Simulation summary

| formula | space group | case | theory | remark | result | measured |
|---|---|---|---|---|---|---|
| Ta3TiV2N6 | P-6 | - | PET-OMAD-S (machine-learned potential) | - | compression modulus 275 GPa | - |
| SnSi3Ge4 | P3m1, trigonal | at p = 1 GPa | r2SCAN meta-GGA | - | volumetric change -1.323 % | - |
| AlFe3 | Fm-3m, cubic | +3.6% equibiaxial strain in (111), other strain components zero | r²SCAN+SOC | - | D(E) averaged from about 0.2 eV below to about 0.2 eV above E_F 0.784 states/eV per atom; max. atomic spin moment m_s 2.733 μ_B; maximum absolute local orbital moment 0.072 μ_B | unstrained AlFe3 (Fm-3m): ordered moment 2.2 μB (for Fe, Fe_I site with eight Fe neighbours, ordered compound) |
| Ni2Al | I4/mmm, tetragonal | - | DFT-LDA | - | D(E) averaged from about 0.2 eV below to about 0.2 eV above E_F 0.628 states/eV per atom; average v_F 3.845 10⁵ m/s | - |
| Ga4InAs5 | Imm2, orthorhombic | - | PET-MAD-S 1.6 (machine-learned potential) | - | modulus of rigidity (Hill average) 36.97 GPa; Young's modulus (Voigt–Reuss–Hill average) 92.11 GPa; ν_H 0.246; Vickers hardness (empirical model) 5.582 GPa; longitudinal wave speed c_L in a polycrystal 4.532 km s⁻¹; speed of sound (shear waves, polycrystal) 2.631 km s⁻¹ | - |
| In6CuCo2Pd3 | R-3, rhombohedral | - | r2SCAN meta-GGA | without LO-TO splitting | highest optical phonon frequency at Γ 212 cm⁻¹ | - |
| Be2CdZnSe4 | P3m1 | - | GAM | - | elastic constant C13 26.97 GPa; elastic constant C33 121.0 GPa; elastic constant C44 22.37 GPa; ν_H 0.281; longitudinal wave speed c_L in a polycrystal 4.310 km s⁻¹; speed of sound (shear waves, polycrystal) 2.379 km s⁻¹ | - |
| cubic perovskite NbBaO3 | Pm-3m, cubic | - | GGA-PBEsol | - | a 4.073 Å; mass density 6.838 g cm⁻³; avg. NN distance r_NN 2.205 Å | a = 4.085 Å (perovskite, first of two samples, powder diffraction) |
| Mo2ZrTaP4 | Pmm2, orthorhombic | - | mBEEF | - | D(E) averaged from about 0.2 eV below to about 0.2 eV above E_F 0.339 states/eV per atom | - |
| AgNi6Sb | P-6m2, hexagonal | with the lattice vectors of Ni6InSb | DFT-LDA | - | D(E) averaged from about 0.2 eV below to about 0.2 eV above E_F 1.433 states/eV per atom; spin polarisation in the vicinity of the Fermi level -12.53 %; max. atomic spin moment m_s 0.079 μ_B | - |
| InTlCl3 | R3, rhombohedral | under biaxial strain of +1.5% in the (0001) plane | GGA-PBEsol | without LO-TO splitting | highest optical phonon frequency at Γ 248 cm⁻¹ | - |
| GaAl3N2As2 | Cmm2, orthorhombic | - | GGA-PBEsol | - | D(E) averaged from about 0.2 eV below to about 0.2 eV above E_F 0.167 states/eV per atom | - |
| AsSeCl | P63mc | - | r²SCAN+D3(BJ) | - | hole effective mass m_h* harmonically averaged over directions 0.831 m₀ | - |
| K3NaN4Br2 | Cm | - | r²SCAN+SOC | doubtful: it includes the strain energy of another functional's geometry | formation energy per atom -0.9 eV per atom | - |
| B5N3PAs | Imm2, orthorhombic | - | vdW-DF-cx | doubtful: it includes the strain energy of another functional's geometry | formation energy per atom -0.5 eV per atom | - |
| AlB2N3 | Cm, monoclinic | at p = 10 GPa | r²SCAN+rVV10 | - | calculated energy gap 3.2 eV | - |
| ScTe | P63/mmc, hexagonal | - | WC | - | V/N 25 Å³ per atom | volume 24.71 Å³/atom (293 K, diffraction) |
| Co3KCs2Se6 | C2/m, monoclinic | - | r2SCAN meta-GGA | - | formation energy per atom -0.6 eV per atom | - |
| InGa3Sb2As2 | Pmm2 | - | GGA-PBEsol | - | compression modulus 56 GPa | - |
| cubic perovskite SrSiO3 | - | uniaxial ε_[110] = -2.4%, ε_⊥ = 0 | r2SCAN meta-GGA | - | calculated lowest direct band-gap energy E_dir 4.641 eV | - |
| MgNi2Al | Fm-3m | - | DFT-LDA | - | V/N 12 Å³ per atom | - |
| Zr4AgIn | P2/m | - | DFT-LDA | - | D(E) averaged from about 0.4 eV below to about 0.4 eV above E_F 0.945 states/eV per atom | - |
| YRu2P2 | I4/mmm | - | PET-MAD-S 1.6 (machine-learned potential) | - | V/N 16 Å³ per atom | - |
| Al2CuIr | Fm-3m, cubic | - | MACE-MPA-0 (machine-learned potential) | - | formation energy per atom -0.6 eV per atom | - |